DFT results

| crystal | symmetry | case | method | remark | result | measured |
|---|---|---|---|---|---|---|
| MgBe2Te3 | Cc, monoclinic | - | AFQMC on cohesion (against r²SCAN) | - | cohesive energy correction ΔE_coh from AFQMC -0.01 eV/atom | - |
| Ba3CrO6 | Cmc2_1, orthorhombic | - | HSE06 hybrid DFT | - | theoretical direct band gap 2.25 eV; mass density 4.51 g/cm³; ΔE vs. competing phases 22 meV per atom | - |
| NiAs-type scandium monotelluride | P6_3/mmc, hexagonal | - | DFT (PBEsol) | - | theoretical bandgap 0.00 eV | - |
| Mn5Ge | Cmmm, orthorhombic | (131) surface | r2SCAN meta-GGA | - | surface energy γ 1.38 J/m^2 | - |
| ZrTe | P-6m2 | - | r2SCAN meta-GGA | - | net magnetic moment μ 0.00 μB/atom | - |
| chalcopyrite AGSe | I-42d, tetragonal | - | r2SCAN meta-GGA | - | ion-clamped dielectric constant (r²SCAN) 7.76 | electronic permittivity = 6.8 (chalcopyrite) |
| LaAsP4 | P2_1/m, monoclinic | - | r²SCAN+rVV10 | - | net magnetic moment μ 0.00 μB/atom | - |
| Fe3Pd13 | Amm2 | (100) surface | r2SCAN meta-GGA | - | surface energy γ 1.76 J/m^2 | - |
| CaMg2Pd | Cmcm, orthorhombic | - | r2SCAN meta-GGA | - | shear modulus G 19 GPa; E 51 GPa | - |
| magnesium orthotellurate (Mg3TeO6) | R-3, rhombohedral | (21-34) surface | r2SCAN meta-GGA | - | surface energy γ 1.51 J/m^2 | - |
| Ba2InOsO6 | Fm-3m, cubic | - | r2SCAN meta-GGA | - | spontaneous magnetization 0.00 T; energy gain of the FM state over the most stable alternative spin configuration -33 meV per magnetic atom | - |
| Pb3AsI3 | P21/m | - | r²SCAN+rVV10 | - | bulk elastic modulus 23 GPa | - |
| olivine ferric phosphate | - | - | r²SCAN+U | - | maximum atomic magnetic moment μ_max 3.97 μB; spontaneous magnetization 0.00 T; energy gain of the FM state over the most stable alternative spin configuration -56.3 meV per magnetic atom | ordered moment = 4.15 μB (for Fe, at 2 K, by neutron diffraction, on a powder) |
| cesium aluminate (CsAlO2) | Fd-3m, cubic | (331) surface | r2SCAN meta-GGA | - | surface energy γ 1.13 J/m^2 | - |
| MgCrF6 | R-3, rhombohedral | - | the RPA on the spins' coupling (on r²SCAN+U's orbitals) | too small to rank the orders | RPA energy difference ΔE = E(AFM) − E(FM) -2 meV per magnetic atom | - |
| Ti3IrO | Cmcm, orthorhombic | - | r2SCAN meta-GGA | - | atomic volume 13.4 Å^3/atom | - |